Relaxed structures from a DFT study of Ce on Hf's site in HfO2 (P42/nmc)

They can include metastable forms and reference structures, such as a clean host or a free molecule. Learned potentials proposed many of the starting structures, and made any amorphous part.

A periodic cell (CeHf19O40), relaxed in r2SCAN with forces of up to 0.12 eV/Å left:
60
Lattice="3.5764 7.1528 -5.2019 3.5764 7.1528 5.2019 7.1528 -3.5764 -5.2019" pbc="T T T"
O 9.816 2.595 -8.092
O 8.076 4.515 -7.525
Hf 6.264 4.479 -6.489
Hf 9.807 4.467 -6.469
O 6.289 2.677 -5.494
O 9.812 2.684 -5.493
O 6.294 6.27 -5.477
O 9.797 6.263 -5.497
O 13.458 9.809 -5.482
O 8.043 8.059 -4.953
O 8.046 0.896 -4.917
O 4.563 4.469 -4.911
O 8.047 4.467 -4.919
O 11.543 8.063 -4.918
Hf 8.034 -0.908 -3.932
Hf 4.461 2.692 -3.877
Hf 8.049 2.682 -3.901
Hf 4.445 6.257 -3.926
Hf 8.06 6.269 -3.931
Hf 11.628 6.282 -3.879
Hf 8.076 9.831 -3.925
Hf 11.623 9.833 -3.906
O 6.261 -0.794 -2.899
O 2.673 2.677 -2.856
O 6.263 2.678 -2.888
O 9.836 2.686 -2.887
O 6.256 6.212 -2.892
O 9.836 6.16 -2.898
O 6.266 9.88 -2.893
O 9.857 9.919 -2.89
O 4.352 8.047 -2.419
O 8.17 8.046 -2.425
O 4.458 0.926 -2.33
O 8.056 0.926 -2.313
O 4.467 4.43 -2.311
O 8.043 4.438 -2.311
O 11.6 7.999 -2.322
O 8.056 11.666 -2.31
Hf 2.686 0.893 -1.301
Hf 6.251 0.893 -1.322
Hf 6.262 4.44 -1.333
Hf 2.685 4.458 -1.288
Hf 9.847 4.468 -1.32
Ce 6.26 8.045 -1.304
Hf 9.869 8.046 -1.268
Hf 6.264 11.65 -1.333
O 2.651 2.668 -0.276
O 6.221 2.703 -0.283
O 9.88 6.251 -0.296
O 6.264 6.138 -0.183
O 6.261 9.951 -0.184
O 0.9 0.878 0.254
O 8.13 4.449 0.285
O 4.38 4.467 0.29
O 4.427 8.05 0.29
O 8.093 8.04 0.286
Hf 4.483 6.241 1.325
Hf 8.046 6.232 1.321
O 6.274 6.262 2.347
O 4.487 8.016 2.876

A periodic cell (CeHf19O40, charge +2), relaxed in r2SCAN with forces of up to 0.36 eV/Å left:
60
Lattice="3.5764 7.1528 -5.2019 3.5764 7.1528 5.2019 7.1528 -3.5764 -5.2019" pbc="T T T"
O 9.911 2.913 -8.053
O 7.877 4.476 -7.657
Hf 6.132 4.461 -6.528
Hf 9.477 4.499 -6.485
O 6.295 2.667 -5.545
O 6.182 6.238 -5.51
O 9.713 6.292 -5.465
O 13.496 9.782 -5.483
O 9.782 2.73 -5.423
O 8.058 0.957 -5.021
O 4.539 4.386 -5.002
O 7.976 4.493 -5.001
O 7.958 8.065 -4.997
O 11.569 8.111 -4.999
Hf 8.021 -0.806 -4.021
Hf 4.479 6.145 -4.023
Hf 8.053 9.821 -3.968
Hf 4.487 2.653 -3.905
Hf 8.03 2.712 -3.947
Hf 8.118 6.292 -3.93
Hf 11.716 6.42 -3.857
Hf 11.68 9.901 -3.92
O 9.849 9.844 -2.955
O 6.325 -1.163 -2.89
O 6.259 2.714 -2.899
O 9.921 6.235 -2.908
O 6.226 6.315 -2.897
O 6.213 9.77 -2.891
O 2.734 2.603 -2.845
O 9.765 2.665 -2.846
O 8.266 8.02 -2.506
O 4.517 0.784 -2.37
O 7.976 0.846 -2.415
O 4.456 4.506 -2.404
O 8.05 4.544 -2.394
O 11.754 8.091 -2.427
O 7.964 11.61 -2.398
Hf 6.26 4.468 -1.383
Hf 9.992 8.059 -1.358
Hf 2.701 0.88 -1.314
Hf 6.243 0.916 -1.289
Hf 9.825 4.472 -1.32
Ce 6.513 8.024 -1.305
Hf 6.156 11.621 -1.349
Hf 2.757 4.521 -1.247
O 4.348 8.079 -1.059
O 2.622 2.711 -0.306
O 6.188 2.721 -0.322
O 9.964 6.276 -0.334
O 6.328 6.115 -0.177
O 6.24 9.944 -0.168
O 8.188 4.448 0.197
O 4.386 4.475 0.226
O 8.173 8.016 0.269
O 4.481 8.061 0.409
O 0.94 0.884 0.465
Hf 8.029 6.198 1.317
Hf 4.423 6.15 1.39
O 6.225 6.261 2.331
O 4.469 7.984 2.9

A periodic cell (CeHf19O40, charge -2), relaxed in r2SCAN with forces of up to 0.20 eV/Å left:
60
Lattice="3.5764 7.1528 -5.2019 3.5764 7.1528 5.2019 7.1528 -3.5764 -5.2019" pbc="T T T"
O 9.814 2.213 -8.361
O 8.186 4.408 -7.63
Hf 6.277 4.489 -6.447
Hf 9.84 4.713 -6.395
O 9.507 2.772 -5.772
O 13.711 9.768 -5.679
O 6.451 2.647 -5.58
O 6.167 6.289 -5.467
O 9.624 6.499 -5.35
O 11.602 8.175 -5.064
O 7.988 4.597 -4.966
O 8.011 0.824 -4.947
O 4.753 4.364 -4.849
O 7.706 8.113 -4.68
Hf 8.079 2.713 -4.068
Hf 4.457 6.251 -4.035
Hf 11.602 6.364 -4.02
Hf 7.982 9.992 -3.989
Hf 8.04 -0.914 -3.839
Hf 8.059 6.312 -3.794
Hf 11.53 9.815 -3.785
Hf 4.384 2.672 -3.719
O 9.848 2.907 -3.096
O 6.333 2.716 -2.919
O 6.183 6.127 -2.851
O 9.928 6.061 -2.873
O 9.725 10.064 -2.91
O 6.219 -0.71 -2.805
O 2.527 2.709 -2.793
O 6.269 9.895 -2.822
O 8.148 1.096 -2.459
O 4.172 7.853 -2.527
O 11.434 8.07 -2.406
O 8.053 4.525 -2.346
O 8.196 7.865 -2.257
O 8.018 11.774 -2.29
O 4.453 4.272 -2.211
O 4.484 1.182 -2.103
Hf 6.396 0.981 -1.411
Hf 6.289 4.429 -1.388
Hf 9.905 4.401 -1.424
Hf 2.601 4.517 -1.358
Ce 6.138 8.048 -1.294
Hf 6.22 11.543 -1.295
Hf 2.714 0.962 -1.166
Hf 9.832 7.956 -1.148
O 6.072 2.707 -0.264
O 2.632 2.763 -0.226
O 9.801 6.148 -0.22
O 6.298 6.051 -0.088
O 6.383 9.97 -0.029
O 8.157 4.278 0.185
O 0.926 0.956 0.256
O 4.179 4.637 0.32
O 4.29 8.033 0.317
O 8.156 8.007 0.467
Hf 8.098 6.055 1.222
Hf 4.621 6.288 1.467
O 6.452 6.216 2.423
O 4.592 7.868 2.918

A periodic cell (CeHf19O40, charge -2, atomic moments summing to 1.6 μB), relaxed in r2SCAN with forces of up to 0.24 eV/Å left:
60
Lattice="3.5764 7.1528 -5.2019 3.5764 7.1528 5.2019 7.1528 -3.5764 -5.2019" pbc="T T T"
O 9.813 2.216 -8.355
O 8.181 4.412 -7.628
Hf 6.282 4.492 -6.45
Hf 9.838 4.707 -6.396
O 9.5 2.773 -5.774
O 13.72 9.771 -5.68
O 6.451 2.66 -5.574
O 6.181 6.29 -5.461
O 9.621 6.494 -5.367
O 7.995 4.595 -4.966
O 11.588 8.173 -5.043
O 8.01 0.833 -4.931
O 4.736 4.369 -4.866
O 7.725 8.121 -4.701
Hf 8.08 2.72 -4.055
Hf 4.452 6.255 -4.031
Hf 11.596 6.359 -4.001
Hf 7.975 9.995 -3.98
Hf 8.041 -0.919 -3.855
Hf 8.051 6.318 -3.808
Hf 11.527 9.813 -3.786
Hf 4.38 2.677 -3.725
O 9.853 2.892 -3.091
O 6.325 2.708 -2.921
O 9.917 6.033 -2.889
O 6.18 6.105 -2.866
O 9.726 10.065 -2.906
O 6.219 -0.703 -2.815
O 2.529 2.717 -2.783
O 6.263 9.917 -2.821
O 4.166 7.88 -2.544
O 8.142 1.097 -2.422
O 8.05 4.497 -2.35
O 11.43 8.056 -2.399
O 8.228 7.858 -2.288
O 8.028 11.775 -2.292
O 4.45 4.272 -2.216
O 4.478 1.188 -2.114
Hf 6.382 0.987 -1.404
Hf 6.286 4.426 -1.398
Hf 9.898 4.4 -1.428
Hf 2.601 4.515 -1.351
Ce 6.17 8.026 -1.27
Hf 6.231 11.554 -1.288
Hf 2.714 0.959 -1.171
Hf 9.829 7.972 -1.138
O 6.081 2.718 -0.259
O 2.617 2.758 -0.221
O 9.813 6.153 -0.228
O 6.306 6.008 -0.068
O 6.359 9.994 -0.011
O 0.928 0.95 0.242
O 8.193 4.272 0.192
O 4.164 4.633 0.318
O 4.276 8.027 0.321
O 8.164 8.015 0.46
Hf 8.105 6.052 1.221
Hf 4.624 6.286 1.464
O 6.456 6.231 2.429
O 4.594 7.881 2.902

A periodic cell (CeHf19O40, charge -4, atomic moments summing to 1.6 μB), relaxed in r2SCAN with forces of up to 0.13 eV/Å left:
60
Lattice="3.5764 7.1528 -5.2019 3.5764 7.1528 5.2019 7.1528 -3.5764 -5.2019" pbc="T T T"
O 9.78 2.697 -8.132
O 8.035 4.526 -7.485
Hf 9.874 4.484 -6.599
Hf 6.313 4.456 -6.342
O 9.474 6.285 -5.723
O 9.557 2.773 -5.561
O 6.441 2.584 -5.453
O 13.328 9.669 -5.47
O 6.36 6.344 -5.425
O 8.063 8.236 -5.051
O 4.663 4.425 -4.82
O 7.851 4.496 -4.774
O 8.199 0.852 -4.749
O 11.13 8.031 -4.744
Hf 4.343 2.436 -4.092
Hf 8.116 6.408 -4.06
Hf 8.02 -1.076 -4.049
Hf 8.025 2.684 -3.855
Hf 11.618 9.846 -3.936
Hf 4.5 6.172 -3.801
Hf 8.073 9.928 -3.814
Hf 11.794 6.226 -3.75
O 6.302 -0.856 -3.026
O 9.81 6.015 -3.021
O 6.094 2.714 -2.853
O 9.948 2.715 -2.9
O 6.382 6.153 -2.865
O 6.217 9.947 -2.865
O 9.885 9.924 -2.825
O 2.837 2.86 -2.67
O 8.233 8.016 -2.591
O 4.42 8.014 -2.503
O 4.476 0.812 -2.409
O 11.642 7.985 -2.282
O 8.117 11.579 -2.252
O 8.019 1.144 -2.174
O 8.065 4.193 -2.217
O 4.428 4.817 -2.112
Hf 2.743 0.895 -1.362
Hf 6.265 4.491 -1.436
Hf 9.841 8.042 -1.352
Hf 6.309 11.626 -1.437
Hf 6.232 1.023 -1.253
Hf 9.866 4.387 -1.309
Ce 6.341 8.106 -1.156
Hf 2.64 4.458 -1.131
O 10.275 6.21 -0.539
O 2.565 2.583 -0.23
O 6.212 2.89 -0.205
O 6.25 5.975 -0.024
O 6.032 10.208 -0.045
O 0.833 0.683 0.18
O 8.444 7.755 0.184
O 4.174 8.12 0.197
O 8.36 4.522 0.339
O 4.143 4.535 0.444
Hf 4.605 6.412 1.315
Hf 7.911 6.241 1.435
O 6.204 6.144 2.56
O 4.546 8.085 2.826

A periodic cell (CeHf19O40, charge -1, atomic moments summing to 0.9 μB), relaxed in r2SCAN with forces of up to 0.21 eV/Å left:
60
Lattice="3.5764 7.1528 -5.2019 3.5764 7.1528 5.2019 7.1528 -3.5764 -5.2019" pbc="T T T"
O 9.806 2.48 -8.127
O 8.109 4.517 -7.531
Hf 6.29 4.492 -6.464
Hf 9.805 4.507 -6.437
O 6.392 2.676 -5.53
O 9.669 2.708 -5.544
O 6.295 6.304 -5.466
O 9.787 6.305 -5.499
O 13.506 9.777 -5.497
O 8.041 8.087 -4.956
O 8.051 0.867 -4.897
O 4.672 4.451 -4.877
O 8.014 4.516 -4.899
O 11.45 8.105 -4.904
Hf 8.022 -0.932 -3.927
Hf 8.037 2.692 -3.922
Hf 4.432 6.25 -3.941
Hf 8.043 6.314 -3.923
Hf 11.588 6.312 -3.899
Hf 11.605 9.842 -3.873
Hf 8.053 9.867 -3.93
Hf 4.394 2.701 -3.829
O 6.249 -0.708 -2.898
O 6.238 2.672 -2.91
O 9.837 2.713 -2.922
O 9.823 6.076 -2.909
O 6.236 6.16 -2.9
O 6.245 9.941 -2.891
O 9.834 10.021 -2.906
O 2.603 2.688 -2.82
O 4.242 8.042 -2.482
O 8.238 8.046 -2.469
O 4.428 0.994 -2.311
O 8.046 0.996 -2.29
O 4.432 4.385 -2.275
O 8.027 4.385 -2.292
O 11.533 8.002 -2.325
O 8.063 11.709 -2.28
Hf 6.243 4.453 -1.366
Hf 6.25 11.649 -1.356
Hf 2.672 0.908 -1.29
Hf 6.235 0.954 -1.33
Hf 9.839 4.433 -1.335
Hf 2.627 4.468 -1.269
Ce 6.251 8.05 -1.285
Hf 9.838 8.037 -1.232
O 2.632 2.66 -0.258
O 6.163 2.76 -0.278
O 9.86 6.233 -0.298
O 6.273 6.047 -0.113
O 6.24 10.06 -0.103
O 0.884 0.878 0.235
O 8.218 4.423 0.301
O 4.254 4.511 0.326
O 4.353 8.045 0.309
O 8.145 8.066 0.325
Hf 8.065 6.217 1.297
Hf 4.526 6.259 1.372
O 6.316 6.261 2.377
O 4.497 7.963 2.883

A periodic cell (CeHf19O40, charge -3, atomic moments summing to 0.9 μB), relaxed in r2SCAN:
60
Lattice="3.5764 7.1528 -5.2019 3.5764 7.1528 5.2019 7.1528 -3.5764 -5.2019" pbc="T T T"
O 9.819 2.173 -8.393
O 8.208 4.406 -7.642
Hf 6.275 4.495 -6.448
Hf 9.868 4.759 -6.401
O 9.498 2.783 -5.813
O 13.754 9.745 -5.72
O 6.473 2.65 -5.591
O 6.162 6.296 -5.477
O 9.578 6.535 -5.325
O 11.624 8.22 -5.079
O 8.015 0.808 -4.952
O 7.991 4.607 -4.98
O 4.782 4.356 -4.844
O 7.662 8.121 -4.641
Hf 8.095 2.716 -4.093
Hf 4.454 6.266 -4.066
Hf 11.599 6.37 -4.102
Hf 8.05 -0.922 -3.778
Hf 8.073 6.311 -3.78
Hf 11.523 9.821 -3.765
Hf 4.374 2.664 -3.697
O 9.865 2.955 -3.143
O 6.343 2.72 -2.931
O 9.964 6.013 -2.895
O 6.169 6.096 -2.867
O 9.715 10.085 -2.907
O 6.191 -0.693 -2.82
O 2.5 2.699 -2.784
O 6.306 9.903 -2.82
O 4.146 7.843 -2.571
O 8.185 1.153 -2.505
O 8.058 4.525 -2.35
O 11.414 8.082 -2.416
O 8.235 7.816 -2.253
O 8.01 11.783 -2.294
O 4.446 4.241 -2.202
O 4.503 1.202 -2.074
Hf 6.456 0.952 -1.429
Hf 6.291 4.407 -1.409
Hf 9.926 4.391 -1.441
Hf 2.587 4.516 -1.374
Ce 6.157 8.024 -1.282
Hf 6.198 11.495 -1.291
Hf 2.726 0.979 -1.16
Hf 9.84 7.951 -1.123
O 6.079 2.694 -0.263
O 2.649 2.778 -0.223
O 9.788 6.135 -0.227
O 6.323 6.004 -0.086
O 6.409 9.968 0.013
O 0.928 0.979 0.236
O 8.195 4.238 0.171
O 4.172 4.653 0.305
O 4.281 8.009 0.31
O 8.181 8.003 0.484
Hf 4.413 2.861 1.191
Hf 8.099 6.019 1.194
Hf 4.642 6.277 1.476
O 6.481 6.208 2.425
O 4.621 7.828 2.919

A periodic cell (CeHf19O40, charge -4), relaxed in r2SCAN with forces of up to 0.30 eV/Å left:
60
Lattice="3.5764 7.1528 -5.2019 3.5764 7.1528 5.2019 7.1528 -3.5764 -5.2019" pbc="T T T"
O 9.849 2.185 -8.379
O 8.221 4.371 -7.665
Hf 6.26 4.467 -6.442
Hf 9.828 4.749 -6.416
O 9.441 2.781 -5.819
O 6.545 2.625 -5.651
O 13.744 9.751 -5.694
O 6.16 6.297 -5.463
O 9.563 6.52 -5.342
O 11.604 8.184 -5.062
O 7.974 4.619 -4.971
O 8.03 0.781 -4.934
O 4.828 4.334 -4.809
O 7.687 8.128 -4.649
Hf 8.098 2.713 -4.102
Hf 11.657 6.272 -4.059
Hf 4.491 6.231 -4.027
Hf 8.039 -0.949 -3.768
Hf 8.071 6.339 -3.784
Hf 11.552 9.805 -3.76
Hf 4.342 2.626 -3.682
O 9.873 2.929 -3.123
O 9.726 10.092 -2.952
O 6.325 2.693 -2.948
O 9.941 6.072 -2.858
O 6.191 -0.709 -2.819
O 6.199 6.11 -2.84
O 6.283 9.873 -2.799
O 2.519 2.795 -2.709
O 8.16 1.148 -2.492
O 4.178 7.836 -2.533
O 8.068 4.484 -2.375
O 11.439 8.108 -2.399
O 7.992 11.732 -2.274
O 4.467 4.26 -2.187
O 8.191 7.849 -2.232
O 4.472 1.126 -2.115
Hf 6.44 0.936 -1.414
Hf 6.314 4.388 -1.414
Hf 9.901 4.376 -1.435
Hf 2.601 4.52 -1.339
Hf 6.18 11.517 -1.306
Ce 6.117 8.052 -1.158
Hf 2.718 0.981 -1.139
Hf 9.849 7.904 -1.146
O 6.037 2.683 -0.298
O 2.665 2.765 -0.2
O 9.819 6.094 -0.216
O 6.282 5.977 -0.094
O 6.444 10.012 0.007
O 8.14 4.255 0.161
O 0.955 0.947 0.272
O 4.133 4.676 0.343
O 4.087 7.999 0.279
O 8.314 8.018 0.434
Hf 4.392 2.889 1.221
Hf 8.044 6.081 1.211
Hf 4.693 6.367 1.446
O 6.459 6.064 2.487
O 4.607 7.904 2.92

A periodic cell (CeHf19O40, charge +2), relaxed in HSE06 with forces of up to 0.34 eV/Å left:
60
Lattice="3.5764 7.1528 -5.2019 3.5764 7.1528 5.2019 7.1528 -3.5764 -5.2019" pbc="T T T"
O 9.912 2.908 -8.039
O 7.88 4.473 -7.675
Hf 6.136 4.459 -6.528
Hf 9.479 4.498 -6.493
O 6.295 2.668 -5.522
O 6.19 6.239 -5.489
O 13.487 9.782 -5.467
O 9.793 2.735 -5.405
O 9.727 6.286 -5.445
O 8.065 0.959 -5.043
O 4.536 4.388 -5.017
O 7.971 4.493 -5.015
O 7.966 8.066 -5.015
O 11.574 8.1 -5.019
Hf 8.026 -0.798 -4.027
Hf 4.479 6.142 -4.025
Hf 8.05 9.822 -3.966
Hf 4.484 2.657 -3.899
Hf 8.027 2.711 -3.947
Hf 8.106 6.293 -3.929
Hf 11.708 6.407 -3.859
Hf 11.677 9.894 -3.922
O 6.327 -1.161 -2.877
O 6.26 2.715 -2.875
O 9.916 6.241 -2.887
O 6.215 6.328 -2.873
O 6.207 9.76 -2.872
O 9.847 9.833 -2.93
O 2.727 2.601 -2.83
O 9.764 2.664 -2.829
O 8.248 8.02 -2.513
O 4.519 0.786 -2.388
O 7.977 0.848 -2.433
O 4.456 4.497 -2.419
O 8.046 4.549 -2.414
O 11.753 8.094 -2.446
O 7.965 11.603 -2.416
Hf 6.259 4.471 -1.372
Hf 9.986 8.062 -1.362
Hf 6.158 11.616 -1.35
Hf 2.7 0.88 -1.318
Hf 6.242 0.913 -1.288
Hf 9.824 4.474 -1.321
Ce 6.525 8.024 -1.286
Hf 2.756 4.525 -1.249
O 4.358 8.083 -1.072
O 2.63 2.712 -0.287
O 6.195 2.717 -0.299
O 9.951 6.277 -0.316
O 6.327 6.129 -0.163
O 6.249 9.935 -0.158
O 8.173 4.447 0.177
O 4.396 4.48 0.211
O 8.172 8.021 0.254
O 0.934 0.886 0.444
O 4.499 8.06 0.354
Hf 8.032 6.202 1.315
Hf 4.427 6.161 1.393
O 6.227 6.262 2.351
O 4.465 7.981 2.876

A periodic cell (CeHf19O40), relaxed in HSE06 with forces of up to 0.10 eV/Å left:
60
Lattice="3.5764 7.1528 -5.2019 3.5764 7.1528 5.2019 7.1528 -3.5764 -5.2019" pbc="T T T"
O 9.818 2.601 -8.073
O 8.077 4.511 -7.543
Hf 6.264 4.475 -6.489
Hf 9.811 4.468 -6.473
O 6.289 2.673 -5.476
O 9.81 2.688 -5.474
O 6.294 6.27 -5.461
O 9.8 6.262 -5.478
O 13.453 9.807 -5.465
O 8.046 8.06 -4.966
O 8.051 0.895 -4.938
O 4.56 4.468 -4.93
O 8.045 4.467 -4.938
O 11.548 8.063 -4.935
Hf 8.039 -0.909 -3.93
Hf 4.461 2.69 -3.878
Hf 8.048 2.68 -3.901
Hf 4.447 6.254 -3.922
Hf 8.058 6.27 -3.929
Hf 11.623 6.28 -3.882
Hf 8.073 9.834 -3.921
Hf 11.625 9.834 -3.904
O 6.263 -0.8 -2.879
O 6.261 2.676 -2.869
O 9.836 2.688 -2.868
O 6.256 6.221 -2.872
O 9.835 6.165 -2.879
O 6.265 9.871 -2.872
O 9.856 9.915 -2.872
O 2.671 2.681 -2.842
O 4.367 8.047 -2.424
O 8.155 8.045 -2.427
O 4.459 0.925 -2.347
O 8.06 0.925 -2.33
O 4.469 4.433 -2.33
O 8.04 4.437 -2.331
O 11.598 8.004 -2.341
O 8.055 11.661 -2.33
Hf 2.685 0.892 -1.302
Hf 6.256 0.894 -1.322
Hf 6.261 4.443 -1.331
Hf 2.682 4.462 -1.287
Hf 9.845 4.466 -1.321
Ce 6.261 8.045 -1.307
Hf 9.864 8.045 -1.271
Hf 6.264 11.647 -1.331
O 2.652 2.668 -0.259
O 6.224 2.706 -0.263
O 9.876 6.251 -0.276
O 6.261 6.154 -0.179
O 6.262 9.936 -0.18
O 0.898 0.877 0.238
O 4.384 4.469 0.272
O 8.127 4.451 0.266
O 4.436 8.049 0.268
O 8.085 8.04 0.266
Hf 4.484 6.245 1.325
Hf 8.05 6.233 1.319
O 6.275 6.259 2.36
O 4.487 8.016 2.856

A periodic cell (CeHf19O40, charge -1, net moment 1 μB), relaxed in HSE06:
60
Lattice="3.5764 7.1528 -5.2019 3.5764 7.1528 5.2019 7.1528 -3.5764 -5.2019" pbc="T T T"
O 9.802 2.485 -8.109
O 8.114 4.514 -7.547
Hf 6.287 4.49 -6.462
Hf 9.812 4.505 -6.437
O 6.386 2.673 -5.511
O 9.68 2.711 -5.523
O 9.788 6.301 -5.48
O 13.501 9.772 -5.481
O 6.295 6.305 -5.448
O 8.04 8.089 -4.973
O 8.05 0.866 -4.916
O 4.665 4.451 -4.895
O 8.018 4.517 -4.918
O 11.453 8.104 -4.924
Hf 8.023 -0.934 -3.927
Hf 8.036 2.692 -3.922
Hf 4.43 6.252 -3.937
Hf 8.043 6.317 -3.924
Hf 11.588 6.313 -3.897
Hf 11.605 9.842 -3.876
Hf 8.055 9.866 -3.928
Hf 4.391 2.701 -3.83
O 6.25 -0.712 -2.879
O 6.237 2.675 -2.892
O 9.838 2.708 -2.901
O 9.822 6.081 -2.888
O 6.238 6.171 -2.884
O 6.245 9.929 -2.874
O 9.838 10.017 -2.889
O 2.603 2.689 -2.803
O 4.26 8.038 -2.49
O 8.224 8.049 -2.477
O 4.427 0.992 -2.328
O 8.049 0.991 -2.309
O 4.434 4.39 -2.295
O 8.024 4.389 -2.31
O 11.528 8.003 -2.341
O 8.06 11.706 -2.299
Hf 6.241 4.462 -1.368
Hf 6.252 11.641 -1.359
Hf 2.672 0.907 -1.289
Hf 6.236 0.951 -1.332
Hf 9.838 4.435 -1.337
Hf 2.628 4.47 -1.267
Ce 6.251 8.05 -1.287
Hf 9.831 8.039 -1.231
O 6.165 2.765 -0.263
O 9.859 6.236 -0.279
O 2.632 2.659 -0.239
O 6.273 6.065 -0.105
O 6.239 10.043 -0.096
O 0.884 0.877 0.219
O 8.211 4.425 0.281
O 4.26 4.51 0.307
O 4.367 8.047 0.293
O 8.131 8.064 0.306
Hf 8.064 6.217 1.3
Hf 4.529 6.258 1.373
O 6.316 6.26 2.395
O 4.497 7.965 2.865

A periodic cell (CeHf19O40, charge -4, net moment 2 μB), relaxed in HSE06 with forces of up to 0.11 eV/Å left:
60
Lattice="3.5764 7.1528 -5.2019 3.5764 7.1528 5.2019 7.1528 -3.5764 -5.2019" pbc="T T T"
O 9.809 2.785 -8.121
O 7.955 4.486 -7.537
Hf 9.857 4.542 -6.685
Hf 6.26 4.463 -6.297
O 9.429 6.338 -5.814
O 9.741 2.82 -5.473
O 6.432 2.546 -5.419
O 6.377 6.364 -5.424
O 13.276 9.647 -5.448
O 8.066 8.252 -5.045
O 8.227 0.866 -4.817
O 7.904 4.491 -4.841
O 11.22 8.057 -4.845
O 4.819 4.423 -4.647
Hf 8.003 -1.083 -4.063
Hf 4.398 2.405 -4.071
Hf 8.133 6.423 -4.09
Hf 8.001 2.679 -3.895
Hf 11.637 9.863 -3.907
Hf 8.066 9.92 -3.75
Hf 4.572 6.176 -3.72
Hf 11.862 6.309 -3.744
O 6.211 -1.119 -3.159
O 9.869 6.295 -3.086
O 6.153 9.934 -2.868
O 9.968 2.615 -2.815
O 6.136 2.757 -2.77
O 6.451 6.153 -2.835
O 9.903 9.814 -2.819
O 2.904 2.861 -2.614
O 8.162 8.066 -2.559
O 4.478 8.02 -2.498
O 4.503 0.746 -2.423
O 7.899 1.011 -2.31
O 8.169 4.245 -2.33
O 11.732 8.05 -2.318
O 4.489 4.89 -1.981
O 8.042 11.238 -2.006
Hf 6.153 11.61 -1.48
Hf 2.7 0.885 -1.449
Hf 6.397 4.517 -1.413
Hf 9.853 7.988 -1.419
Hf 9.892 4.312 -1.251
Hf 6.186 1.122 -1.203
Hf 2.698 4.438 -1.069
Ce 6.358 8.125 -1.13
O 10.329 6.176 -0.606
O 2.541 2.541 -0.232
O 6.175 2.929 -0.154
O 6.15 6.015 -0.03
O 6.182 10.245 0.008
O 4.179 8.3 0.135
O 0.818 0.64 0.175
O 8.218 4.532 0.216
O 8.453 7.68 0.162
O 4.088 4.532 0.592
Hf 4.479 6.541 1.177
Hf 7.785 6.222 1.436
O 6.011 6.068 2.565
O 4.465 8.136 2.765

A periodic cell (CeHf19O40, charge +1, net moment 1 μB), relaxed in HSE06 with forces of up to 0.15 eV/Å left:
60
Lattice="3.5764 7.1528 -5.2019 3.5764 7.1528 5.2019 7.1528 -3.5764 -5.2019" pbc="T T T"
O 9.818 2.583 -8.067
O 8.093 4.464 -7.587
Hf 6.289 4.455 -6.558
Hf 9.812 4.507 -6.482
O 6.325 2.674 -5.497
O 9.871 2.732 -5.472
O 13.539 9.781 -5.464
O 6.221 6.213 -5.43
O 9.808 6.274 -5.443
O 8.072 0.912 -4.975
O 8.055 4.487 -4.983
O 7.977 8.025 -4.957
O 11.596 8.047 -4.996
O 4.672 4.456 -4.871
Hf 8.028 -0.863 -3.927
Hf 8.014 2.714 -3.949
Hf 8.019 6.249 -3.909
Hf 11.574 6.316 -3.859
Hf 4.422 6.364 -3.894
Hf 8.045 9.826 -3.947
Hf 11.616 9.796 -3.895
Hf 4.429 2.602 -3.774
O 6.233 -0.836 -2.856
O 6.28 2.686 -2.863
O 9.789 2.661 -2.885
O 9.828 6.166 -2.852
O 6.252 9.886 -2.854
O 9.834 9.925 -2.893
O 2.603 2.606 -2.821
O 6.225 6.23 -2.839
O 8.003 0.882 -2.395
O 8.025 4.46 -2.361
O 4.378 8.043 -2.427
O 8.148 8.043 -2.42
O 11.585 8.029 -2.374
O 4.454 0.974 -2.318
O 4.443 4.356 -2.309
O 8.051 11.707 -2.316
Hf 6.197 11.692 -1.435
Hf 2.649 0.888 -1.283
Hf 6.24 0.884 -1.32
Hf 6.236 4.426 -1.336
Hf 2.681 4.491 -1.264
Hf 9.818 4.454 -1.324
Hf 9.858 8.042 -1.263
Ce 6.294 8.071 -1.279
O 6.196 2.674 -0.26
O 9.868 6.244 -0.263
O 2.659 2.681 -0.248
O 6.274 6.151 -0.18
O 6.54 10.094 -0.163
O 0.912 0.922 0.238
O 8.134 4.397 0.229
O 4.388 4.479 0.285
O 8.096 8.009 0.283
O 4.533 8.122 0.265
Hf 8.054 6.172 1.278
Hf 4.493 6.267 1.34
O 6.314 6.26 2.364
O 4.45 7.934 2.865

A periodic cell (CeHf19O40, charge -2), relaxed in HSE06 with forces of up to 0.16 eV/Å left:
60
Lattice="3.5764 7.1528 -5.2019 3.5764 7.1528 5.2019 7.1528 -3.5764 -5.2019" pbc="T T T"
O 9.811 2.211 -8.352
O 8.195 4.406 -7.642
Hf 6.28 4.485 -6.444
Hf 9.852 4.724 -6.394
O 9.515 2.78 -5.765
O 13.706 9.76 -5.67
O 6.442 2.644 -5.56
O 6.176 6.289 -5.448
O 9.639 6.501 -5.334
O 11.607 8.175 -5.072
O 8.008 0.82 -4.962
O 7.996 4.601 -4.982
O 4.74 4.363 -4.869
O 7.724 8.116 -4.7
Hf 8.083 2.713 -4.071
Hf 4.455 6.255 -4.035
Hf 11.598 6.366 -4.019
Hf 7.988 9.989 -3.989
Hf 8.042 -0.916 -3.845
Hf 8.053 6.318 -3.789
Hf 11.53 9.82 -3.786
Hf 4.386 2.672 -3.717
O 9.849 2.896 -3.081
O 6.338 2.715 -2.902
O 9.927 6.066 -2.856
O 9.732 10.057 -2.891
O 6.22 -0.712 -2.799
O 2.525 2.707 -2.778
O 6.177 6.147 -2.828
O 6.276 9.878 -2.812
O 8.149 1.081 -2.474
O 4.187 7.858 -2.535
O 8.046 4.523 -2.364
O 11.424 8.07 -2.417
O 8.167 7.873 -2.259
O 8.015 11.763 -2.302
O 4.456 4.277 -2.227
O 4.489 1.175 -2.117
Hf 6.403 0.98 -1.414
Hf 6.288 4.441 -1.391
Hf 9.9 4.399 -1.427
Hf 2.601 4.517 -1.359
Ce 6.119 8.062 -1.282
Hf 6.215 11.529 -1.296
Hf 2.715 0.961 -1.165
Hf 9.815 7.961 -1.15
O 6.08 2.71 -0.252
O 2.634 2.763 -0.21
O 9.8 6.152 -0.207
O 6.297 6.072 -0.083
O 6.375 9.955 -0.016
O 0.924 0.958 0.235
O 8.151 4.284 0.166
O 4.192 4.63 0.298
O 4.293 8.021 0.319
O 8.147 8.01 0.447
Hf 8.092 6.06 1.215
Hf 4.627 6.275 1.474
O 6.454 6.216 2.444
O 4.594 7.872 2.903
